First-principles data

| crystal | space group | method | result | experiment |
|---|---|---|---|---|
| InGeTe3 | R-3, #148 | r²SCAN+rVV10 | ρ_calc 5.93 g cm⁻³; formation energy with respect to competing phases -28 meV atom⁻¹; cohesive energy (E_coh) 3.09 eV/atom | - |
| RhScB | P-62m, #189 | r²SCAN | Rh d-band mismatch vs. Cu (occupied states) 0.30 eV | - |
| LaSiP3 | P2_1, #4 | r²SCAN | ρ_calc 3.90 g cm⁻³; formation energy with respect to competing phases -21 meV atom⁻¹; cohesive energy (E_coh) 4.62 eV/atom | - |
| PdCs2C2 | P-3m1, #164 | r²SCAN | mean atomic volume 29.5 Å^3/atom | volume 29.02 Å³/atom (diffraction) |
| W2Cl7 | P4_2/mmc, #131 | r²SCAN+U+rVV10 | maximum magnetic moment on an individual atom 1.84 μB; saturation magnetisation μ_0M_s 0.00 T; energy of the lowest non-ferromagnetic order relative to the ferromagnetic state -40.2 meV per magnetic atom | - |
| Cs4Au2O | I-42m | r²SCAN+rVV10 | magnetic moment 0.00 μ_B/atom | - |
| AlNi3Lu2Si4 | Ibam, #72 | PBE | mean atomic volume 15.0 Å^3/atom | - |
| Al5Ni8Li5O18 | C2/m, #12 | r²SCAN+U | ρ_calc 4.96 g cm⁻³; formation energy with respect to competing phases 10 meV atom⁻¹ | - |
| Li2CoSiO4 | P1 | r²SCAN+U | mean atomic volume 10.2 Å^3/atom | - |
| Rh2FeTi | Fm-3m, #225 | r²SCAN | E_form -0.53 eV/atom | - |
| YGa3S6 | R3 | HSE06 | calculated energy gap 3.19 eV | - |
| RuNa2O3 | C2/m, #12 | r²SCAN | maximum magnetic moment on an individual atom 1.11 μB; saturation magnetisation μ_0M_s 0.00 T; energy of the lowest non-ferromagnetic order relative to the ferromagnetic state -21 meV per magnetic atom | - |